Q: What does r2SCAN+rVV10 give for BiTiNbO₆ (Pna2₁)?
A: The ρ_calc is 6.75 g/cm3, the decomposition energy ΔEd (compound minus competing phases) is 5 meV per atom and the crystal binding energy relative to isolated atoms is 6.17 eV per atom.

Q: What does Ziman's formula (on r2SCAN's electron-phonon coupling, with PBEsol's spin-orbit correction) give for Y₂SnSe (Cmcm)?
A: The phonon-limited TCR at 300 K (r2SCAN, including any SOC correction) is 0.351 % per K.

Q: What does HSE06 give for Li₂ZnSiTe₄ (I-42m) (carriers: electrons)?
A: The min[E_CB2(k) − E_CB1(k)] for k near the CBM (HSE06, up to 5 eV) is 0.80 eV.

Task: estimate the HSE06 result for Cu2GaAlTe4 (I-4).
Answer: calculated smallest valence-to-conduction band separation at the same k-point 1.68 eV, ρ_calc 5.51 g/cm3 and decomposition energy ΔEd (compound minus competing phases) 0 meV per atom
As measured, Cu2GaAlTe4 (alloy, I-42d) has a band gap of 1.42 eV (nanostructure).